| Crystal | Space group | System | Functional | Remark | Result | experiment |
|---|---|---|---|---|---|---|
| Ga4 N6 Sc1 Y1 | Cm | (001) in-plane biaxial strain of -1.2% | rev-vdW-DF2 | doubtful | harmonic mean of the directional hole effective masses 1.401 m_0 | - |
| In4 S3 Se1 | P1 | - | PET-OMAD-S+D3(BJ) (machine-learned potential) | - | lowest zone-center optical phonon frequency (negative if imaginary) 45.84 cm^-1 | - |
| Hf1 N2 Ti1 | P3m1 | - | PBEsol | - | cell parameter a 3.094 angstrom; cell parameter along the c axis 15.00 angstrom; ρ 10.19 g/cm³; average distance from each atom to its closest neighbor 2.167 angstrom; shortest N–neighbor distance in the first coordination shell 2.126 angstrom; maximum first-shell N–neighbour separation r_max 2.232 angstrom | - |
| RePtS2Te2 | Imm2 | -2% biaxial strain in the (100) plane | PET-OMat-S (machine-learned potential) | - | volume 23.7 Å3/atom | - |
| Ag3 I4 Na1 | P-43m | - | vdW-DF-C09 | - | volume 36.4 Å3/atom | - |
| Ge | Ia-3 | P = 3 GPa | PBEsol | without LO-TO splitting | ω_max(Γ) 274 cm^-1 | Ge (diamond type, Fd-3m) at ambient pressure: highest zone-centre phonon = 301 cm⁻¹ (Raman scattering) |
| GeSiO4 | P21 | -1.5% biaxial strain in the (001) plane, other dimensions held | rVV10 | doubtful: it includes the strain energy of another functional's geometry | energy relative to the unstrained structure -1.421 meV per atom | - |
| VBrCl | Cm | -0.5% uniaxial strain along [100] | PBE+D3(BJ) | - | maximum local spin moment 2.318 Bohr magnetons; energy relative to the unstrained structure 0.090 meV per atom; uniaxial stress (tension positive) -0.261 GPa | - |
| monoclinic WO3 | P21/c | -2% uniaxial strain along [010] | PET-MAD-S 1.6 (machine-learned potential) | - | energy relative to the unstrained structure 2.291 meV per atom; uniaxial stress (tension positive) -3.159 GPa | - |
| C7 Ta5 W2 | R-3m | uniaxial strain ε = +2% along [1-100] | PET-OMat-S (machine-learned potential) | - | volume 11.1 Å3/atom | - |
| Nb1 O6 Pb2 Zr1 | R3m | - | PBE | - | ρ 8.097 g/cm³; average distance from each atom to its closest neighbor 2.146 angstrom; cell parameter a 5.836 angstrom; cell parameter along the c axis 14.49 angstrom; shortest interatomic distance involving Pb 2.582 angstrom | - |
| LaNbO4 | P2/c | - | SevenNet-l3i5 (machine-learned potential) | - | volume 14.1 Å3/atom | LaNbO4 (C2/c): volume = 13.95 Å³/atom (diffraction) |
| Al1 Ga1 La2 S6 | P4/mmm | - | LAK | doubtful | DOS near E_F (about ±0.2 eV) 0.055 states/eV per atom | - |
| Ga4 La1 Ti1 | P6/mmm | - | r²SCAN | doubtful: it includes the strain energy of another functional's geometry | ΔE_f -0.50 eV per atom | - |
| O2 Si1 | Pna2_1 | (001) in-plane biaxial strain of -3% | SCAN | - | harmonic mean of the directional hole effective masses 3.211 m_0 | - |
| Hf2 N2 Zr1 | R-3m | (10-10) in-plane biaxial strain of -2.4% | PBE | - | volume 13.7 Å3/atom | - |
| C4 Si3 Sn1 | P-43m | uniaxial strain ε = -2.4% along [111] | PBEsol | - | energy relative to the unstrained structure 9.182 meV per atom; uniaxial stress (tension positive) -10.55 GPa | - |
| WZrS3Se | P3m1 | +2.4% biaxial strain in the (0001) plane | r2SCAN+D3(BJ) | doubtful | DOS near E_F (about ±0.2 eV) 0.215 states/eV per atom | - |
| Al1 In2 P3 | P3m1 | uniaxial strain ε = -1.6% along [0001] | PBE | - | harmonic mean of the directional hole effective masses 0.203 m_0; energy relative to the unstrained structure 2.402 meV per atom; uniaxial stress (tension positive) -1.858 GPa | - |
| O1 Se1 Zr1 | F-43m | - | MACE-MPA-0 (machine-learned potential) | without LO-TO splitting | ω_max(Γ) 255 cm^-1 | - |
| Ge4 Ni2 Pd1 Ru1 | Pm | +1.5% biaxial strain parallel to (001), zero out-of-plane strain | r²SCAN | - | DOS near E_F (about ±0.2 eV) 0.358 states/eV per atom; energy relative to the unstrained structure 6.687 meV per atom; mean in-plane stress σ_∥ (positive = tensile) 4.942 GPa | - |
| Fe1 Pd3 | Pm-3m | at the lattice parameters of Co3Fe | EAM (force field) | - | longitudinal acoustic velocity (polycrystalline average) 6.588 km s⁻¹; transverse elastic wave velocity in the polycrystal 2.622 km s⁻¹; Debye temperature from elastic wave velocities 394.6 K | - |
| Nb5 Ta1 | P2/m | at the lattice parameters of TaW5 | PBE | - | DOS near E_F (about ±0.2 eV) 1.266 states/eV per atom | - |
| In2GaAlN4 | P3m1 | at 12 GPa | HSE06@PBE | - | computed band gap 1.85 eV | - |